Computed values

- ScSeF [C2/m]: r2SCAN+D3(BJ) volume 17.7 Å³ per atom
- AuSn [P6/mmm], on the lattice of CuSn: HSE06 (remark: without LO-TO splitting) highest zone-center phonon frequency 233 cm⁻¹
- LiIrS2 [P-3m1]: r2SCAN (remark: doubtful: two programs disagree under PBEsol) lattice constant c 5.594 Å
- Na2CdGeSe2S2 [No. 5]: LDA (remark: doubtful: it includes the strain energy of another functional's geometry) formation energy -0.76 eV per atom
- Lu3BiSb2O6 [No. 12]: r2SCAN formation energy -2.53 eV per atom
- Rh3Ge2 [P-3m1]: optB88-vdW formation energy -0.43 eV per atom
- HfWTi2C4 [Pmmm]: r2SCAN+SOC volume 10.7 Å³ per atom
- wurtzite ZnSe [No. 186]: LDA volume 22.2 Å³ per atom [expt.: volume = 22.39 Å³/atom (diffraction)]